Crystal	Space group	Case	Functional	Cell volume per atom [Å³/atom]	experiment
Ag6 Au1 F36 Mn5	P-1, #2	-	r²SCAN+U	13.0	-
Mg6 S5 Se1	C2/m, #12	-	DFT-r2SCAN	18.1	-
Mg6 O32 Ti9 Zn8	R-3m, #166	-	r²SCANh	10.7	-
LiCu2TaTe4	P-42m	-	r²SCAN+rVV10	28.0	-
Ba4Sr3O2(O2)5	I4/mmm	-	DFT-HSE06	16.4	-
C17 Rb1 Sc22	P-1, #2	-	DFT-r2SCAN	15.7	-
brannerite-type magnesium metavanadate	-	-	r²SCAN+rVV10	10.9	volume 11.28 Å³/atom (diffraction)
Cu1 Li1 Te2 Zn1	Cm, #8	without spin polarization	DFT-HSE06	24.8	-
As1 Sc5 Se4	Immm, #71	-	DFT-r2SCAN	20.4	-
In2 V13	P4/mmm, #123	-	DFT-r2SCAN	15.1	-
Ta7Ga2	I4/mmm	-	DFT-r2SCAN	17.6	-
Pt1 Sc2 Si6	Cmmm, #65	-	DFT-r2SCAN	16.4	-
LuCo2B2	I4/mmm	-	DFT-r2SCAN	11.0	-
Al1 Li1 O6 Ti2	R3, #146	-	DFT-r2SCAN	9.6	-
Cu3 Ga1 Ge1 Mg1 O6	C2, #5	-	DFT-r2SCAN	10.9	-
Ba1 Pd1 Te2	Cmcm, #63	-	DFT-r2SCAN	34.5	-
Pt1 Ru1 Sb1 Te3	P2<sub>1</sub>, #4	-	r²SCAN+rVV10	22.8	-
Ag2 Hf6 Hg4 N3	C2/m, #12	-	DFT-r2SCAN	17.2	-
TaTe2	I4/mmm	-	DFT-r2SCAN	26.6	TaTe2 (C2/m): volume 26.32 Å³/atom (diffraction)
Ge1 Hf3 O12 Si2	I4<sub>1</sub>/a, #88	-	DFT-r2SCAN	9.9	-
Cs2TeF4	P4/mmm	-	r²SCAN+rVV10	25.8	-
K6 S2 Se1	Immm, #71	-	DFT-r2SCAN	35.1	-
Ba3Nb2O7(O2)	P1	-	DFT-r2SCAN	16.2	-
Li8 Mn3 Ni1 O12	P2, #3	-	r²SCAN+rVV10	8.0	-
In(TeO4)(OH)	P-1	-	DFT-r2SCAN	14.7	-
AlW6N9	P63/mcm	-	DFT-r2SCAN	10.5	-
N1 Sb1 Ti3	Pm-3m, #221	-	DFT-r2SCAN	14.8	-
Ir1 Se8 Ti4	P-3m1, #164	-	DFT-r2SCAN	20.4	-
Ba5 Cs2 Nb6 O21	R-3m, #166	-	DFT-r2SCAN	15.6	-
Ba1 K1 O6 Sc1 W1	P4<sub>2</sub>/mmc, #131	-	DFT-r2SCAN	13.3	-
AgAl12	R-3	-	DFT-r2SCAN	16.1	-
CoNi2Ir5	P-4m2	-	DFT-r2SCAN	13.0	-